DFT results

PtCo2Fe (P2/m), strained +3.38% in shear between [010] and [100] / PBEsol / net magnetic moment μ: 1.60 μB/atom
NiCoFe2 (Cmcm) / LDA / net magnetic moment μ: 1.87 μB/atom
Ni / rSCAN / net magnetic moment μ: 0.70 μB/atom; vs experimental value: saturation moment per atom = 0.6 μB (fcc)
MnS (R-3m), (0001) in-plane biaxial strain of -1.6% / PBEsol / net magnetic moment μ: 0.00 μB/atom
CaCr2SnO6 (C2) / r2SCAN / net magnetic moment μ: 0.60 μB/atom
Ga7Zn2Eu5 (Cmcm) / PBE+U / net magnetic moment μ: 2.55 μB/atom
FeGaO3 (Pm-3m) / PBEsol / net magnetic moment μ: 0.51 μB/atom; vs experimental value: FeGaO3 (orthorhombic Pc2_1n, Pna21): saturation moment per atom = 0.09 μB (ceramic, 5 K, vibrating sample magnetometry)
CuFeRe2 (Pmm2), uniaxial ε_[001] = -3.6%, ε⊥ = 0 / PBE / net magnetic moment μ: 0.33 μB/atom
NiCo3B2 (Fmm2) / PBE / net magnetic moment μ: 0.45 μB/atom
CrNbHfN3 (P3m1), +1% axial strain in the [0001] direction / PBE / net magnetic moment μ: 0.39 μB/atom
NiPtCoFe3 (P4mm), (001) in-plane biaxial strain of +1% / revPBE / net magnetic moment μ: 1.83 μB/atom
spinel Cr2CoO4 (Fd-3m), (001) in-plane biaxial strain of -0.8% / PBEsol / net magnetic moment μ: 1.28 μB/atom; vs experimental value: unstrained Cr2CoO4 (normal cubic spinel, Fd-3m): saturation moment per atom = 0.01143 μB (single crystal, magnetometry)
L10 FePd (P4/mmm) / LDA / net magnetic moment μ: 1.61 μB/atom; vs experimental value: FePd (alloy, Fm-3m): saturation moment per atom = 1.685 μB (magnetic induction)
Mn3In2ScO9 (P-3c1) / r2SCAN / net magnetic moment μ: 0.00 μB/atom
Pt3CoFe4 (I4/mmm), (001) in-plane biaxial strain of +2.4% / LDA / net magnetic moment μ: 1.73 μB/atom
Ni3Pd3CoMn (P-4m2), +1% axial strain in the [001] direction / PBEsol / net magnetic moment μ: 1.07 μB/atom
CrTiCl6, 2D form / PBE+D2 / net magnetic moment μ: 0.50 μB/atom
OsTaBa2O6 (P4/mmm) / LDA (remark: doubtful) / net magnetic moment μ: 0.00 μB/atom
CoNiCu (P3m1), +1.5% biaxial strain in the (10-10) plane / PBE / net magnetic moment μ: 0.70 μB/atom
VRhSr4O8 (P4/mmm) / r2SCAN / net magnetic moment μ: 0.00 μB/atom
GaCr4S8 (F-43m), fixed V4GaS8 cell / PBE / net magnetic moment μ: 0.84 μB/atom
Cr2Te3 (R-3) / LDA / net magnetic moment μ: 0.02 μB/atom; vs experimental value: Cr2Te3 (P-31c): net moment = 0.8 μB/atom (from magnetisation measurements)
tetragonal perovskite RuSrO3 (I4/mcm), (001)-plane biaxial strain: -2.4%, cell clamped out of plane / PW91 / net magnetic moment μ: 0.33 μB/atom; vs experimental value: unstrained RuSrO3 (orthorhombic perovskite, Pnma): saturation moment per atom = 0.32 μB (single crystal, magnetization)
Heusler Pd2MnSb (Fm-3m) / PBEsol / net magnetic moment μ: 1.06 μB/atom; vs experimental value: saturation moment per atom = 1.1 μB (powder)